First-principles data

- Sn2NP [R-3m]: PET-OMat-S (machine-learned potential) V/N 17.9 Å³ per atom
- WN [P63/mmc], +3% biaxial strain in the (0001) plane: DFT-r2SCAN V/N 10.5 Å³ per atom [observed: unstrained WN (P-6m2): volume 10.23 Å³/atom (diffraction)]
- monoclinic CrBiMoSb₃ [Pm]: PW91 (remark: doubtful) V/N 25.5 Å³ per atom
- rhombohedral ScGaO₃ [R3c], uniaxially strained by -1% along [0001]: DFT-PBEsol V/N 10.6 Å³ per atom
- SnCuO2 [P4mm]: PBE+D3(BJ) (remark: doubtful: it relaxed to a cell whose proportions differ from the given one's by over 8%) V/N 15.3 Å³ per atom
- hexagonal CoBC [P6̄m2], at 3 GPa: DFT-PBEsol V/N 7.4 Å³ per atom
- rhombohedral Li₂HgSi₂O₆ [R3̄]: DFT-PBE V/N 13.4 Å³ per atom
- hexagonal Ru₃Ni [P6̄m2], +1% (0001) biaxial strain: DFT-PBEsol V/N 12.9 Å³ per atom
- rhombohedral PdAu₂In₃ [R3m]: PET-MAD-S 1.6 (machine-learned potential) V/N 22.2 Å³ per atom
- rhombohedral Li₄FeNi₃O₈ [R3̄m]: PBE+U V/N 8.9 Å³ per atom
- InB3P4 [P-43m]: DFT-PBE V/N 15.0 Å³ per atom
- orthorhombic ordered W₀.₅Mo₀.₅N [Imm2], +3.6% (001) biaxial strain: PET-OMat-S (machine-learned potential) V/N 10.7 Å³ per atom
- rhombohedral La₂ZnZrO₆ [R3̄]: DFT (LDA) V/N 12.8 Å³ per atom
- trigonal NbZr₂O₆ [P3̄m1], +0.5% (112̄0) biaxial strain: DFT-PBE V/N 11.0 Å³ per atom
- rhombohedral K₂CaC₂O₆ [R3̄m]: DFT-PBEsol V/N 13.7 Å³ per atom [observed: volume 13.80 Å³/atom (diffraction)]
- rhombohedral InBAsSb [R3m], at 2 GPa: DFT-PBE V/N 21.2 Å³ per atom